Calculated properties

## RbAgC2 (P4_2/mmc), at the lattice parameters of CsAgC2
mBJ results
computed band gap: 3.6 eV

## Hf2Nb3Te4 (Cm)
GGA-PBEsol results
computed band gap: 0.0 eV

## Sr2LiAgIn4Sn2 (Amm2)
TM results
computed band gap: 0.0 eV

## AgSc2CSn (P4/mmm)
r²SCAN-L results
volume: 18 Å³/atom

## Ti8CoIr (P2_1/m), +2.25% shear deformation between [001] and [100]
HSE results
computed band gap: 0.0 eV

## LaScP2 (R-3m)
HSE results
remark: doubtful: it includes the strain energy of another functional's geometry
energy of formation: -1.7 eV/atom

## CaYLi2Pb2 (P-3m1)
r²SCAN results
density of states within about 0.2 eV of the Fermi level: 0.427 states/eV per atom

## BaPbHf2O6 (Pmm2), +2.25% shear deformation between [001] and [010]
GGA-PBEsol results
remark: doubtful
hole mass (harmonic mean over directions): 1.586 m_e

## TiNb4 (I4/m)
DFT-LDA results
volume: 17 Å³/atom

## Hf3Mo2C2N3 (R3m), P = 5 GPa
r²SCAN results
volume: 11 Å³/atom

## Nb2Cr3N5 (P-6m2)
r²SCAN results
density: 7.394 g/cm³
mean distance to the nearest neighbour: 2.085 Å
lattice constant a: 2.820 Å
lattice constant c: 13.43 Å
mean distance from the Cr site to its 6 nearest neighbours: 2.061 Å

## ordered FeAl1.5Ga0.5 (C2)
r²SCAN results
remark: doubtful
mean electron mass: 3.17 m_e

## Mg2Gd3Cd (Cmmm), at the lattice parameters of Mg2Gd3In
GGA-PBEsol results
density of states within about 0.2 eV of the Fermi level: 1.165 states/eV per atom
spin polarisation near the Fermi level: -8.41 %
largest spin moment on one atom: 6.963 μB

## ordered Al0.875In0.125As (P-3m1)
r²SCAN results
volume: 19 Å³/atom

## galena (PbS), ε_biax = +1% in the (110) plane
GGA-PBEsol results
remark: without LO-TO splitting
top optical phonon: 73 cm-1
lab value: unstrained PbS (Fm-3m): highest zone-centre phonon 65 cm⁻¹ (at 300 K)

## SnS2 (Fd-3m), at 2 GPa
HSE results
computed smallest direct gap: 2.246 eV
hole mass (harmonic mean over directions): 0.752 m_e
lab value: SnS2 (CdI2 type, P-3m1) at ambient pressure: smallest direct gap 2.88 eV (single crystal, forbidden direct transitions, optical absorption)

## GaS (R-3m), +1.2% axial strain in the [11-20] direction
B3PW91 results
computed smallest direct gap: 2.819 eV
lab value: GaS (3-layer polytype, R-3m): band gap 2.55 eV (film, room-temperature photoluminescence)

## CeSF (P6_3/mmc)
MS1 results
volume: 19 Å³/atom
lab value: CeSF (P4/nmm): volume 18.58 Å³/atom (diffraction)

## Fe5Co6Ga (Immm)
GGA-PBEsol results
density of states within about 0.4 eV of the Fermi level: 0.772 states/eV per atom
spin polarisation near the Fermi level: -54.83 %
largest spin moment on one atom: 2.779 μB

## Ca2MnBr6 (R-3)
rev-vdW-DF2 results
energy of formation: -1.9 eV/atom

## KCN5O2 (P2_1/c)
vdW-DF3-opt1 results
computed band gap: 2.7 eV

## Mo3InC2 (P6_3/mmc)
GGA-PBEsol results
energy of formation: 0.0 eV/atom

## MgCdZn4Te6 (Cm)
GGA-PBEsol results
computed smallest direct gap: 1.269 eV

## MnFe5CoNi (Immm)
r²SCAN results
net moment: 2.4 μB/atom